{"formula": "SrGaGeH", "sg": "P3m1", "xc": "PBEsol", "G_VRH [GPa]": 41.51, "Young's modulus (Voigt–Reuss–Hill average) [GPa]": 98.33, "C11 [GPa]": 141.2, "C12 [GPa]": 35.11, "C13 [GPa]": 22.62}
{"formula": "AlPtCo", "sg": "F-43m", "xc": "SevenNet-0 (machine-learned potential)", "G_VRH [GPa]": 11.79, "Young's modulus (Voigt–Reuss–Hill average) [GPa]": 34.35, "C11 [GPa]": 141.6, "C12 [GPa]": 125.9, "C44 [GPa]": 15.44, "Poisson's ratio (Voigt–Reuss–Hill average)": 0.456}
{"formula": "InSb", "xc": "SevenNet-l3i5 (machine-learned potential)", "G_VRH [GPa]": 11.90, "Young's modulus (Voigt–Reuss–Hill average) [GPa]": 32.31, "C11 [GPa]": 49.42, "C12 [GPa]": 31.81, "C44 [GPa]": 14.57, "Poisson's ratio (Voigt–Reuss–Hill average)": 0.357, "experiment": "shear modulus 23 GPa (isotropic average), Young's modulus 61.9 GPa (zincblende, isotropic polycrystal average), C11 68.47 GPa (zincblende, 298 K), C12 36.7 GPa (ZnS type, single crystal, adiabatic), C44 30.2 GPa (cubic ZnS structure), Poisson's ratio 0.298 (isotropic average of measured elastic constants)"}
{"formula": "ordered Sn0.5Si0.5O2", "sg": "I-4", "xc": "PBEsol", "G_VRH [GPa]": 12.71, "Young's modulus (Voigt–Reuss–Hill average) [GPa]": 31.21, "C11 [GPa]": 45.76, "C12 [GPa]": -6.24, "C13 [GPa]": 15.35}
{"formula": "Nb", "xc": "GFN1-xTB (tight binding)", "G_VRH [GPa]": 33.97, "Young's modulus (Voigt–Reuss–Hill average) [GPa]": 91.65, "C11 [GPa]": 142.3, "C12 [GPa]": 80.72, "C44 [GPa]": 36.26, "Poisson's ratio (Voigt–Reuss–Hill average)": 0.349, "experiment": "shear modulus 37.5 GPa (bcc, polycrystal, 298 K, commercial purity), Young's modulus 103.4 GPa (bcc), C11 247 GPa (single crystal, 300 K), C12 139 GPa (bcc, single crystal), C44 29 GPa (bcc, single crystal, 300 K, adiabatic), Poisson's ratio 0.4 (bcc, 298 K)"}
{"formula": "ZnTe", "sg": "F-43m", "xc": "MACE-MPA-0 (machine-learned potential)", "G_VRH [GPa]": 20.50, "Young's modulus (Voigt–Reuss–Hill average) [GPa]": 53.57, "C11 [GPa]": 62.66, "C12 [GPa]": 37.95, "C44 [GPa]": 28.78, "Poisson's ratio (Voigt–Reuss–Hill average)": 0.307, "experiment": "shear modulus 23.5 GPa, Young's modulus 61.3 GPa (bulk sample, nanoindentation), C11 71.34 GPa (cubic, single crystal, 298 K, constant E), C12 40.9 GPa (cubic), C44 31.3 GPa (B3, single crystal, 295 K), Poisson's ratio 0.3"}
{"formula": "Li4AuCuSb2", "sg": "R3m", "xc": "optB88-vdW", "G_VRH [GPa]": 25.22, "Young's modulus (Voigt–Reuss–Hill average) [GPa]": 65.46, "C11 [GPa]": 104.1, "C12 [GPa]": 34.83, "C13 [GPa]": 21.68, "C33 [GPa]": 121.8}
{"formula": "ordered Ge0.5Si0.5O2", "sg": "Cmmm", "xc": "PET-MAD-S 1.6 (machine-learned potential)", "G_VRH [GPa]": 180.2, "Young's modulus (Voigt–Reuss–Hill average) [GPa]": 441.3}